Simulation summary

Within DFT-HSE06, RbMgAsCl$_6$ (P312) is found to have a calculated E$_g$ of 4.5 eV.
CdZn$_3$SeTe$_3$ (Amm2) (biaxially strained by +1% in the (010) plane, cell otherwise fixed) was studied in GLLB-SC, where its calculated E$_g$ equals 1.4 eV.
Within DFT-r2SCAN, HfZrMoCu (F$\bar{4}$3m) (in the HfZrMoIr lattice) is found to have a calculated E$_g$ of 0.0 eV.
PtN2 (Pa-3) was studied in MS-PBEl, where its calculated E$_g$ equals 1.8 eV.
CaLaAuCu (F-43m) was studied in HSE12, where its calculated E$_g$ equals 0.0 eV.
Within PBEsol+DMFT, Ni$_2$AgCuIn$_2$ (P3m1) (-3% equibiaxial strain in (11$\bar{2}$0)) is found to have a calculated E$_g$ of 0.0 eV.
Within BLYP, SrBiAsO$_6$ (P312) (+2.4% equibiaxial strain in (0001)) is found to have a calculated E$_g$ of 0.9 eV.
Au$_2$CdGeTe$_4$ (I$\bar{4}$2m) (in the Au$_2$CdSiTe$_4$ lattice) was studied in optB88-vdW, where its calculated E$_g$ equals 0.0 eV.
Within DFT-HSE06, InGa$_3$AsSb$_3$ (R3m) (-4.5% equibiaxial strain in (0001)) is found to have a calculated E$_g$ of 0.0 eV.
MgZn$_3$Si$_2$S$_8$ (R$\bar{3}$m) was studied in DFT-HSE06, where its calculated E$_g$ equals 1.7 eV.
TiTeSe$_2$S$_2$ (P$\bar{1}$) (+2.4% equibiaxial strain in (100)) was studied in r2SCAN+D3(BJ), where its calculated E$_g$ equals 0.3 eV.
ordered GaTe$_{0.75}$Se$_{0.25}$ (P3m1) (at a pressure of 6 GPa) was studied in HSE06+D3(BJ), where its calculated E$_g$ equals 0.4 eV.
Within DFT-HSE06, RbPS$_2$ (Cc) is found to have a calculated E$_g$ of 2.7 eV.
Within DFT-r2SCAN, HfZrIr$_4$Ga$_2$ (Cmmm) is found to have a calculated E$_g$ of 0.0 eV.
NbGa (Cmcm) (-1.5% biaxial strain in the (010) plane) was studied in DFT-PBEsol, where its calculated E$_g$ equals 0.0 eV.
AlBN2 (Pmc21) (-3.6% biaxial strain in the (100) plane) was studied in GLLB-SC, where its calculated E$_g$ equals 6.8 eV.
Within DFT-HSE06, MgZn$_5$Te$_2$Se$_4$ (Cm) is found to have a calculated E$_g$ of 1.7 eV.
Within HSE06+D3(BJ), SiP (P6$_3$mc) is found to have a calculated E$_g$ of 0.0 eV. In experiments on SiP (Cmc21), the band gap is 1.71 eV.
In$_4$BAs$_5$ (R3m) (in the Ga$_4$BAs$_5$ lattice) was studied in DFT-r2SCAN, where its calculated E$_g$ equals 0.0 eV.
Within DD-RSH-CAM, Ba$_2$ZrSnO$_6$ (Fm$\bar{3}$m) is found to have a calculated E$_g$ of 7.0 eV. As measured, BaZr0.5Sn0.5O3 (alloy, Pm-3m) has a band gap of 4.2 eV (UV-vis diffuse reflectance at room temperature).
Within DFT-HSE06, YScIn$_2$N$_4$ (P4mm) (-3% [001] uniaxial strain, lateral dimensions fixed) is found to have a calculated E$_g$ of 1.5 eV.
Within DD-RSH-CAM, K$_2$NaH$_2$F (Cm) is found to have a calculated E$_g$ of 6.5 eV.
Within DFT-HSE06, Zr4AgGa (I422) (-1.6% uniaxial strain along [100]) is found to have a calculated E$_g$ of 0.0 eV.
theta-TaN was studied in vdW-DF2, where its calculated E$_g$ equals 0.0 eV. As measured, TaN (ε, hexagonal, P-62m) has a band gap of 0 eV (a metal, no gap).